Calculated properties

[r2SCAN meta-GGA] cubic VGe (Pm-3m), no spin: V/N = 14.1 Å³/atom
[r2SCAN meta-GGA] tetragonal Lu2Ta3ReRu8OsSn5 (I-4m2): V/N = 16.4 Å³/atom
[r2SCAN meta-GGA] Ir5Bi (P-1): V/N = 17.6 Å³/atom
[r2SCAN+U] monoclinic Ti2VO6 (P21): V/N = 10.3 Å³/atom
[r2SCAN+U] monoclinic AgMoPO4F2 (C2): V/N = 14.8 Å³/atom
[HSE06 hybrid DFT] hexagonal TiVO2 (P-6): V/N = 10.3 Å³/atom
[r2SCAN meta-GGA] monoclinic Ni3Pd13Te2 (C2/m): V/N = 15.2 Å³/atom
[r2SCAN meta-GGA] monoclinic SrAu4S3 (C2/m): V/N = 25.7 Å³/atom
[r2SCAN meta-GGA] orthorhombic Hf3MoN6 (Cmc21): V/N = 12.1 Å³/atom
[r2SCAN meta-GGA] Lu3CuO5 (Pnma): V/N = 14.2 Å³/atom
[HSE06 hybrid DFT] LiErO2 (I41/amd): V/N = 12.3 Å³/atom; vs experiment: volume 12.53 Å³/atom (diffraction)
[r2SCAN+U] cubic Cu2O (Pn-3m): V/N = 12.8 Å³/atom; vs experiment: volume 12.96 Å³/atom (diffraction)
[r2SCAN meta-GGA] tetragonal TaFeC (P4/mmm): V/N = 12.1 Å³/atom
[r2SCAN meta-GGA] monoclinic Cu2IrO5 (C2/c): V/N = 9.9 Å³/atom
[r2SCAN meta-GGA] tetragonal VCrZn (P4/nmm): V/N = 13.8 Å³/atom
[r2SCAN meta-GGA] triclinic RbN (P-1): V/N = 37.8 Å³/atom
[r2SCAN meta-GGA] tetragonal MgNpTiO6 (P42nm): V/N = 11.7 Å³/atom
[r2SCAN meta-GGA] CaAl2TaS6 (P21): V/N = 22.5 Å³/atom
[r2SCAN+rVV10] CuSc2Te2F4 (P21/c): V/N = 20.6 Å³/atom
[r2SCAN meta-GGA] In8C (Pmma): V/N = 24.7 Å³/atom
[r2SCAN meta-GGA] Cu2Mg2O3 (Pmn21): V/N = 9.8 Å³/atom
[r2SCAN meta-GGA] Ti2CS (P63/mmc): V/N = 12.5 Å³/atom; vs experiment: volume 12.49 Å³/atom (diffraction)
[r2SCAN+U] hexagonal CaFeO3 (P63/mmc): V/N = 12.2 Å³/atom
[r2SCAN meta-GGA] Ti8Co2ZnC8 (I4/mmm): V/N = 10.5 Å³/atom
[r2SCAN+rVV10] monoclinic IrZnGa (C2/c): V/N = 13.8 Å³/atom
[r2SCAN+rVV10] RhNb2O7 (Pnma): V/N = 11.5 Å³/atom
[r2SCAN+rVV10] trigonal Ge3Se4 (P3): V/N = 26.6 Å³/atom
[r2SCAN meta-GGA] cubic V2CrAl (F-43m): V/N = 14.2 Å³/atom
[r2SCAN meta-GGA] Sr3BiO5 (P1): V/N = 17.1 Å³/atom
[r2SCAN+rVV10] luzonite-type InGa3As4: V/N = 23.9 Å³/atom
[r2SCAN+U] monoclinic LuCuO3 (P21/c): V/N = 11.9 Å³/atom
[r2SCAN meta-GGA] orthorhombic MnAl3Ge (Pmm2): V/N = 16.7 Å³/atom